First-principles data

Compound & Symmetry & Case & observed & Functional & Remark & Result \\
\hline
TlAsSe2 & P1 & Tl vacancy & - & the study of a defect (r2SCAN, against HSE06's band edges, with one trapped carrier's self-interaction removed) & - & defect formation energy at mid-gap under the most favorable growth conditions 0.29 eV \\
Zn2AuRh & I4/mmm & - & - & DFT (r2SCAN) & - & enthalpy of formation -0.3 eV atom⁻¹ \\
Hg2Rh4B3 & Amm2 & non-spin-polarized & - & r2SCAN+rVV10 & - & mass per unit volume 11.91 g cm⁻³; cohesive energy 5.11 eV atom⁻¹; density of states at the Fermi level 0.254 per eV per atom \\
RuY2Ge (110) & Fm-3m & - & - & DFT (r2SCAN) & - & workfunction 3.2 eV \\
cubic inverse perovskite Ca3SiO (110) & - & alternative termination & - & DFT (r2SCAN) & may be polar & surface energy 1.5 J/m² \\
AlInBaTe4 & P4/nbm & - & - & the study of doping limits (r2SCAN+rVV10, against HSE06's band edges) & - & p-type Fermi-level pinning energy above the valence-band maximum 0.18 eV; n-type doping limit below the CBM -0.21 eV \\
YScNi2 & Fm-3m & (331) surface, no spin & - & DFT-PBE & - & surface energy 1.3 J/m² \\
CaH2S2 & P-3m1 & - & - & DFT (r2SCAN) & - & magnetization M 0.0 Bohr magnetons per atom \\
NbC/13 ML AlN/GaN at −2% strain with In in channel monolayer 4 & - & - & - & LDA & planes in order from the GaN & 2DEG sheet density 23.1 10¹²/cm²; φb,mean 2.24 eV; smallest buckling amplitude among the nitride planes 0.58 Å; depth of the electron gas 7.71 Å; subband splitting ΔE 1.15 eV \\
Te2SO7 & Pmn21 & - & volume 14.33 Å³/atom (diffraction) & r2SCAN+D4 & - & volume 14 Å³ per atom \\
Hg2PCl2 & C2/m & - & - & r2SCAN+rVV10 & - & volume 24 Å³ per atom \\
La2As (110) & I4/mmm & - & - & DFT-PBE & - & surface energy 0.7 J/m² \\
Cs3C8 (0001) & R-3m & alternative termination & - & r2SCAN+rVV10 & - & surface energy 0.1 J/m² \\
Na3PO4 & I-43m & - & Na3PO4 (tetragonal, P-421c): formation enthalpy -1917 kJ/mol, or -2.484 eV/atom (298 K) & DFT (r2SCAN) & - & enthalpy of formation -2.3 eV atom⁻¹ \\
Ge2SiO6 & C2 & compare: mixture & - & DFT (LDA) & - & V0 (LDA) 12.67 Å³ per atom; E_form calculated within the LDA -2.284 eV atom⁻¹ \\
LiBa2I5 & I4/mcm & (211) surface & - & r2SCAN+rVV10 & perhaps lowered by a distortion & surface energy 0.3 J/m² \\
SnSrN2 & R-3m & - & - & DFT (r2SCAN) & - & volume 14 Å³ per atom \\
Cu on framework Al in siliceous OFF zeolite with 3 Ge & - & - & - & the DFT code (rVV10) & - & magnitude of the CO adsorption energy 151 kJ mol⁻¹; magnitude of the N2 adsorption energy 73.5 kJ mol⁻¹; magnitude of the CO2 adsorption energy 45.5 kJ mol⁻¹; maximum diameter of a sphere that can diffuse through 6.0 Å \\
cadmium(II) chloride (CdCl2) & Pnnm & - & - & r2SCAN+D4 & - & me* 0.36 m_e \\
VCrSe2Cl2 & Pmm2 & - & - & r2SCAN+rVV10 & - & volume 22 Å³ per atom \\
TlPd3H & Pm-3m & - & - & r2SCAN+rVV10 & - & magnetization M 0.0 Bohr magnetons per atom \\
Si: silicon with 1 B and 1 Sn added, and 3 Si removed, in charge state −1, structure 543c0b & - & - & - & DFT (r2SCAN) & - & total energy change from the initial state -1.07 eV \\
1H-CaAlSi & P-6m2 & (0001) surface & - & DFT (r2SCAN) & - & surface energy 1.0 J/m² \\
Pd4Ca3Si4 & I4/mmm & - & - & DFT (r2SCAN) & - & mass per unit volume 5.23 g cm⁻³; decomposition energy (negative if stable) 71 meV atom⁻¹; cohesive energy 4.52 eV atom⁻¹; density of states at the Fermi level 0.45 per eV per atom \\